DFT results

NbPbC2 (P-3m1) was studied in rev-vdW-DF2, where its density of electronic states g(E) within roughly 0.2 eV on either side of the Fermi level equals 0.369 states/eV per atom.
Experimentally, LaFeNi4 (alloy, P6/mmm) has an ordered moment of 2.11 μB (for Fe, 20 K, neutron powder diffraction). Within PBE, LaFeNi4 (P-6m2) is found to have a density of electronic states g(E) within roughly 0.2 eV on either side of the Fermi level of 0.961 states/eV per atom, a spin polarization near the Fermi level of -58.13 % and a maximum local spin moment of 2.550 Bohr magnetons.
ordered Ta0.5Nb0.5Te2 (#187) (+2% biaxial strain in (0001), no Poisson relaxation) was studied in r2SCAN, where its density of electronic states g(E) within roughly 0.2 eV on either side of the Fermi level equals 0.949 states/eV per atom.
Within PBEsol, Zn3As2 (zinc arsenide) (#224) (lattice parameters set to Zn3P2 values) is found to have a density of electronic states g(E) within roughly 0.2 eV on either side of the Fermi level of 0.141 states/eV per atom.
Within LDA (VWN), Ru2CuNi (#47) is found to have a density of electronic states g(E) within roughly 0.2 eV on either side of the Fermi level of 1.160 states/eV per atom and an average electron speed at the Fermi level of 3.350 10⁵ m/s.
Within WC, W2VSi3 (Cm) is found to have a density of electronic states g(E) within roughly 0.2 eV on either side of the Fermi level of 0.523 states/eV per atom.
Within PBE, a nanosheet of Ti3Se5S (isotropic in-plane strain of +1.5%) is found to have a density of electronic states g(E) within roughly 0.2 eV on either side of the Fermi level of 0.206 states/eV per atom, an energy relative to the unstrained structure of 3.239 meV atom⁻¹ and a mean in-plane stress (σxx + σyy)/2 (negative in compression) of 1.186 N/m.
W2MoGeSi5 (#8) (uniaxially strained by -3% along [010]) was studied in PBEsol, where its density of electronic states g(E) within roughly 0.2 eV on either side of the Fermi level equals 0.114 states/eV per atom.
Within PBEsol, AgInCu (Imm2) is found to have a density of electronic states g(E) within roughly 0.2 eV on either side of the Fermi level of 0.245 states/eV per atom, an average electron speed at the Fermi level of 11.96 10⁵ m/s, a ħω_p (directional average) of 8.038 eV and a mean ρ0 × λ over crystal directions of 9.983 10⁻¹⁶ Ω m².
As measured, HfN (Fm-3m) has a shear modulus of 174 GPa (rock salt), a Young's modulus of 411 GPa (rock salt), a C12 of 119 GPa (295 K, neutron scattering) and a C44 of 150 GPa (rock salt). Within PBE, B1 hafnium mononitride is found to have a density of electronic states g(E) within roughly 0.2 eV on either side of the Fermi level of 0.312 states/eV per atom, an average electron speed at the Fermi level of 10.60 10⁵ m/s, a polycrystalline shear modulus in the Voigt-Reuss-Hill approximation of 159.2 GPa, a Young's modulus (Voigt–Reuss–Hill average) of 399.6 GPa, a C12 of 111.1 GPa and a C44 of 120.0 GPa.
Cu6P3As (R-3m) was studied in PBE (remark: doubtful), where its density of electronic states g(E) within roughly 0.2 eV on either side of the Fermi level equals 0.597 states/eV per atom.
Within r2SCAN, beta-Ti3Au (#223) ((001) plane strained biaxially by -0.8%) is found to have a density of electronic states g(E) within roughly 0.2 eV on either side of the Fermi level of 0.890 states/eV per atom, an energy relative to the unstrained structure of 2.388 meV atom⁻¹ and an avg. in-plane stress (+ = tension) of -2.483 GPa.